Compound & Space group & System & experiment & Functional & Remark & Result \\
\hline
Ba₃Sr & P6̄m2, #187 & Ba-site Lu (next to 12 Ba), on 1 of 27 sublattice sites & - & GGA-PBEsol & - & N(E) within ~0.4 eV of E_F 1.623 states/eV per atom \\
Ta₆Zn₇ (101̄1) surface & R3̄m, #166 & 8.5 Å thick layer & - & r2SCAN meta-GGA & - & mean nearest-neighbour distance 2.594 Å; vertical distance between the film's topmost and bottommost nuclei 8.020 Å; shortest interatomic contact 2.447 Å \\
Cs₄ZnCdSb₂H₂ & Pm, #6 & - & - & AM05 & - & average volume per atom 37.0 A^3/atom \\
Co₄PdPt₃ & Cm, #8 & - & - & EAM (force field) & - & bulk modulus B_0 232 GPa \\
Zr₄N₄At₃I & Fmm2, #42 & - & - & r²SCAN+D3(BJ) & - & average volume per atom 25.1 A^3/atom \\
Li₂PtH₆ (111) surface & Fm3̄m, #225 & 11.4 Å thick layer & - & HSE06 hybrid DFT & - & calculated energy band gap 4.25 eV \\
CuSO₄ & P4̄2c, #112 & neutral Ar interstitial defect, supercell of 24 atoms & - & HSE06 hybrid DFT & - & total spin magnetic moment of the cell 4 μ_B; maximum local spin moment 0.773 μ_B \\
WMo₂AlN₄ & P3m1, #156 & - & - & HSE06 hybrid DFT & - & calculated energy band gap 0.00 eV \\
fluorite CaF₂ & - & - & band gap 12.6 eV & HSE06 hybrid DFT & - & calculated energy band gap 9.31 eV \\
CoAg₂Al₂ & R3m, #160 & - & - & r2SCAN meta-GGA & - & N(E) within ~0.2 eV of E_F 0.315 states/eV per atom; spin polarization near E_F -6.38 %; maximum local spin moment 1.704 μ_B \\
Sc₄AsTe₃ & I4/mmm, #139 & Te-site I (site 1 of 2), on 1 of 12 sublattice sites & - & r²SCAN+SOC & - & N(E) within ~0.4 eV of E_F 0.632 states/eV per atom \\
wurtzite GaP & - & Ga-site Pd, on 1 of 18 sublattice sites & - & r2SCAN meta-GGA & - & substitutional energy 2.12 eV \\
InGaSTe & R3m, #160 & - & - & rVV10 & without LO-TO splitting & maximum zone-center phonon frequency (no LO-TO splitting) 251 1/cm \\
AgCl (110) surface & P4₂/mnm, #136 & 12.5 Å thick layer & bulk AgCl (Fm-3m): smallest direct gap 5.1 eV (roughly, at an unstated temperature, from the absorption edge) & HSE06 hybrid DFT & doubtful: the cells may differ in a second way, such as a distortion that only some of them made, so their differences needn't come from the stated change & calculated min. direct gap 2.813 eV \\
Lu₅Ge₃O & P6₃/mcm, #193 & - & - & AM05 & - & N(E) within ~0.4 eV of E_F 0.339 states/eV per atom \\
Nb₄WSi₃ (101) surface & I4/mcm, #140 & 9.0 Å thick layer & - & r2SCAN meta-GGA & - & vacuum work function 4.08 eV \\